Simulation summary

With M05-2X, we obtain for C32H30O8S2 (P-1) a computed VBM–CBM gap of 3.29 eV.

With r2SCAN+D4, we obtain for CsRb3P2Cl10 (Pmm2) a computed VBM–CBM gap of 3.17 eV.

Calculations on rhombohedral B₇As₃Sb₄ (R3) with HSE06 (remark: doubtful: the k-points may have missed a band edge, or a crossing of bands) yield a computed VBM–CBM gap of 1.59 eV.

Calculations on tetragonal KTlCl₄ (I4₁/a) (biaxially strained by +4.5% in the (100) plane) with HSE12 yield a computed VBM–CBM gap of 4.22 eV.

With r2SCAN0, we obtain for orthorhombic Ag₂SnSSe₂ (Cmc2₁) (remark: doubtful) a computed VBM–CBM gap of 1.67 eV.

Calculations on cubic MgCo₂ (Fd-3m) (tetrahedral magnetic structure) with LDA yield a computed VBM–CBM gap of 0.00 eV.

With optPBE-vdW, we obtain for monoclinic Ta₄ReTe₁₀ (Cm) (biaxially strained by -1% in the (001) plane) a computed VBM–CBM gap of 0.00 eV.

Calculations on ZnS (I4/m) with PBEsol yield a computed VBM–CBM gap of 2.09 eV. As measured, ZnS (zinc blende, F-43m) has a band gap of 3.68 eV (direct, bulk).

With M06, we obtain for orthorhombic Ga₂SeTe₂ (Imm2) (uniaxial strain ∥ [100]: +1.5%) a computed VBM–CBM gap of 2.49 eV. In experiments on unstrained Ga2SeTe2 (defect zincblende, vacancies without long-range order, F-43m), the band gap is 1.27 eV (optical transmission and reflectance).

Calculations on AgZrPd2 (P63/mmc) with r2SCAN+SOC yield a computed VBM–CBM gap of 0.00 eV.

Calculations on monoclinic BeCdHg₄Zn₂Te₈ (Cm) (P = 1 GPa) with r2SCAN0 yield a computed VBM–CBM gap of 1.62 eV.

Calculations on hexagonal AuGaSeTe (P-6m2) with optB88-vdW yield a computed VBM–CBM gap of 0.00 eV.

With HSE06, we obtain for InB2NSb2 (P3m1) a computed VBM–CBM gap of 0.00 eV.

Calculations on tetragonal Zn₄SSe₂Te (P-4m2) with r²SCAN yield a computed VBM–CBM gap of 1.65 eV.

Calculations on FeNi2B (Pnma) (+1.5% biaxial strain in the (001) plane) with r²SCAN yield a computed VBM–CBM gap of 0.00 eV.

With r2SCAN-L, we obtain for hexagonal CaScAu (P-62m) a computed VBM–CBM gap of 0.00 eV.

With PBEsol, we obtain for tetragonal Li₃CdSc₈Ni₄ (I4/mmm) a computed VBM–CBM gap of 0.00 eV.

With PBEsol+DMFT, we obtain for cubic Y₂MnS₄ (Fd-3m) (uniaxial strain ∥ [001]: +1%) a computed VBM–CBM gap of 1.77 eV.

With HSE06, we obtain for ScV2B6 (P6/mmm) (P6/mmm order with 50% unlike pairs) a computed VBM–CBM gap of 0.00 eV.

With mBJ, we obtain for monoclinic hafnium oxide (under biaxial strain of -2.25% in the (001) plane, other dimensions fixed) a computed VBM–CBM gap of 5.75 eV. Measurements on unstrained HfO2 (P21/c) find a band gap of 5.9 eV.

With HLE17, we obtain for TiTaCr2C4 (R-3m) a computed VBM–CBM gap of 0.00 eV.

With vdW-DF2, we obtain for NaPbLaBr6 (P3) a computed VBM–CBM gap of 2.75 eV.

With HSE06, we obtain for CsTlIn2ICl3 (Pm) a computed VBM–CBM gap of 3.10 eV.

With r²SCAN, we obtain for orthorhombic Sc₅P₄Se (Immm) a computed VBM–CBM gap of 0.00 eV.

Calculations on CsCdCoH6 (P312) (at 9 GPa) with LDA yield a computed VBM–CBM gap of 1.63 eV.

With r2SCAN0, we obtain for monoclinic Y₄Hf₃Si₃O₁₈ (Cm) (cell parameters taken from Y₄Hf₃Ti₃O₁₈) a computed VBM–CBM gap of 6.30 eV.

With HSE06, we obtain for tetragonal Ba₂CoNi₃P₈ (P-4m2) a computed VBM–CBM gap of 0.00 eV.

With HSE06+D3, we obtain for CHBr3 (P63) (at 3 GPa) a computed VBM–CBM gap of 4.84 eV.

Calculations on monoclinic Ta₅Al (C2/m) (P = 9 GPa) with HISS yield a computed VBM–CBM gap of 0.00 eV.

Calculations on orthorhombic La₄Ni₄Ge₂AsP (Imm2) (uniaxial strain ∥ [010]: +2.4%) with PBEsol yield a computed VBM–CBM gap of 0.00 eV.

With HISS, we obtain for La4AsSe7 (P-4m2) a computed VBM–CBM gap of 0.00 eV.

With HSE06, we obtain for trigonal CdMg₃Zn₄Se₈ (P3m1) a computed VBM–CBM gap of 2.21 eV.